First-principles data

Q: What does DFT (PBE) give for Zn6SeS2Te3 (space group P31m) (-0.8% biaxial strain in the (0001) plane)?
A: The theoretical electronic band gap is 0.41 eV.

Q: What does DFT (PBEsol) give for trigonal ordered Ga0.5Al0.5N (space group #156)?
A: The B_0 is 195 GPa.

Q: What does r2SCAN meta-GGA give for W3MoO12 (space group Pmm2) (-3% uniaxial strain along [010])?
A: The strain-induced change in total energy is 9.219 meV per atom and the stress along the uniaxial loading direction (positive for tension) is -6.959 GPa.

Task: estimate the rVV10 result for rhombohedral PbSiP2 (space group #160) (at 4 GPa).
Answer: lattice parameter a 3.699 Å, cell parameter along the c axis 24.43 Å, density 5.115 g/cc, mean nearest-neighbor separation 2.345 Å, distance from silicon to the closest atom in its first coordination shell 2.198 Å and first-shell Si bond distance (max.) 2.334 Å

Q: What does DFT (PBEsol) give for tetragonal PbZn2PSb (space group #99) (on the lattice of PbZn2PAs) (remark: doubtful)?
A: The density of states within about 0.2 eV of the Fermi energy is 0.265 states/eV per atom.

Q: What does DFT (PBEsol) give for tetragonal Pb2HfSnO6 (space group #123)?
A: The density is 9.754 g/cc, the mean nearest-neighbor separation is 2.206 Å, the lattice parameter a is 4.110 Å, the cell parameter along the c axis is 8.141 Å and the mean Hf-site bond distance (CN = 6) is 2.056 Å.

Q: What does DFT-LDA give for hexagonal HfMn2 (space group #194)?
A: The density of states within about 0.4 eV of the Fermi energy is 1.272 states/eV per atom.

Q: What does PET-OMat-S+D3(BJ) (machine-learned potential) give for triclinic YInGeSiO7 (space group #1) (+2% biaxial strain in the (001) plane)?
A: The strain-induced change in total energy is 6.099 meV per atom and the average in-plane stress (tensile positive) is 3.628 GPa.

Q: What does PBE0@PBE give for monoclinic Ge4SSe2Te (space group #6) (+2.4% uniaxial strain along [100]) (remark: doubtful: the k-points may have missed a band edge, or a crossing of bands)?
A: The theoretical electronic band gap is 1.76 eV.

Q: What does DFT-LDA give for cubic rubidium germanium iodide?
A: The average volume per atom is 38.2 Å^3/atom.
In experiments on it, the volume is 43.07 Å³/atom (diffraction).

Task: estimate the r2SCAN meta-GGA result for orthorhombic SnGeHf2O8 (space group #35) (at 2 GPa).
Answer: electron effective mass 0.43 mₑ

Q: What does DFT-LDA give for cubic Hf3AlC (space group #221) (on the lattice of Ti3AlC)?
A: The density of states within about 0.2 eV of the Fermi energy is 0.323 states/eV per atom.